PW91 gives ordered Cd0.5Hg0.5Te (P3m1, trigonal) a bulk elastic modulus of 39 GPa.

MACE-MPA-0 (machine-learned potential) predicts that ZrHfSr2O6 (Pmm2, orthorhombic) has a bulk elastic modulus of 142 GPa.

In experiments on Sb2S3 (Pnma), the bulk modulus is 26.9 GPa (pressure-volume equation of state). revPBE+D3 predicts that diantimony trisulfide (R-3m, rhombohedral) has a bulk elastic modulus of 36 GPa.

GGA-PBE predicts that ordered Cd0.25Zn0.75S (P3m1, trigonal) has a bulk elastic modulus of 64 GPa.

GGA-PBEsol gives yttrium monosulphide (Fm-3m, cubic) (keeping the ScS lattice) a bulk elastic modulus of 209 GPa.

Experimentally, NiAl (Pm-3m) has a bulk modulus of 158 GPa. GGA-PBEsol gives B2 NiAl (Pm-3m) a bulk elastic modulus of 170 GPa.

MACE-MPA-0 (machine-learned potential) gives NaLiMn2O4 (P2/m) a bulk elastic modulus of 104 GPa.

In experiments on TiN (Fm-3m), the bulk modulus is 318 GPa (rock-salt). LDA predicts that osbornite (titanium(III) nitride) has a bulk elastic modulus of 326 GPa.

PET-MAD-S 1.6+D3(BJ) (machine-learned potential) gives ScYN2 (C2/m, monoclinic) a bulk elastic modulus of 164 GPa.

GGA-PBEsol predicts that cubic rubidium tribromoplumbate (Pm-3m, cubic) has a bulk elastic modulus of 21 GPa.

As measured, TaN (P-62m) has a bulk modulus of 288 GPa (powder, synchrotron X-ray diffraction in a diamond anvil cell). LDA gives ε-tantalum(III) nitride (P-62m, hexagonal) a bulk elastic modulus of 346 GPa.

LDA gives NiNbSi (F-43m, cubic) a bulk elastic modulus of 209 GPa.

MACE-MPA-0 (machine-learned potential) gives NaBSe2 (Amm2, orthorhombic) a bulk elastic modulus of 26 GPa.

GGA-PBE predicts that NaLiS (P63/mmc) has a bulk elastic modulus of 32 GPa.

PET-OMat-S (machine-learned potential) predicts that InBNP (P3m1, trigonal) has a bulk elastic modulus of 122 GPa.

PET-OMat-S (machine-learned potential) predicts that Li4AgInGe2 (R-3m) has a bulk elastic modulus of 43 GPa.

MACE-MPA-0 (machine-learned potential) gives InAu4Sb (F-43m, cubic) a bulk elastic modulus of 84 GPa.

MACE-MPA-0 (machine-learned potential) gives HfSi2GeO8 (P-1, triclinic) a bulk elastic modulus of 240 GPa.

MACE-MPA-0 (machine-learned potential) gives NiAg (P3m1, trigonal) a bulk elastic modulus of 115 GPa.

LDA predicts that GeSi11 (R3, rhombohedral) has a bulk elastic modulus of 95 GPa.

PET-MAD-S 1.6 (machine-learned potential) gives CuAuNb2Si4 (P-4m2, tetragonal) a bulk elastic modulus of 146 GPa.

r²SCAN predicts that Ti3Sn (Pm-3m) has a bulk elastic modulus of 123 GPa.

PBE+D3(BJ) predicts that Al3PAs2 (P3m1, trigonal) has a bulk elastic modulus of 78 GPa.

SevenNet-l3i5 (machine-learned potential) predicts that Li2TaNbO6 (Pmm2) has a bulk elastic modulus of 117 GPa.

As measured, Ni (Fm-3m) has a bulk modulus of 177 GPa (polycrystal, 293 K, soft). GGA-PBE gives hcp nickel (P63/mmc, hexagonal) a bulk elastic modulus of 196 GPa.

LDA gives AlZn2V (P4/mmm, tetragonal) a bulk elastic modulus of 145 GPa.

SevenNet-0 (machine-learned potential) predicts that Co5PtFeMn (Pmmm, orthorhombic) has a bulk elastic modulus of 163 GPa.

RPBE predicts that MgSiNSb (P3m1, trigonal) has a bulk elastic modulus of 53 GPa.

MACE-MPA-0 (machine-learned potential) predicts that Na3InO2 (Pmmm, orthorhombic) has a bulk elastic modulus of 35 GPa.

PET-OMat-S (machine-learned potential) gives Rb4HCl3 (Imma) a bulk elastic modulus of 13 GPa.

Experimentally, CuInS2 (I-42d) has a bulk modulus of 75 GPa. r²SCAN gives CuAu-ordered copper indium disulfide (P-4m2, tetragonal) a bulk elastic modulus of 74 GPa.

Experimentally, Pd (Fm-3m) has a bulk modulus of 180.8 GPa (298 K, isothermal). r²SCAN gives fcc palladium a bulk elastic modulus of 186 GPa.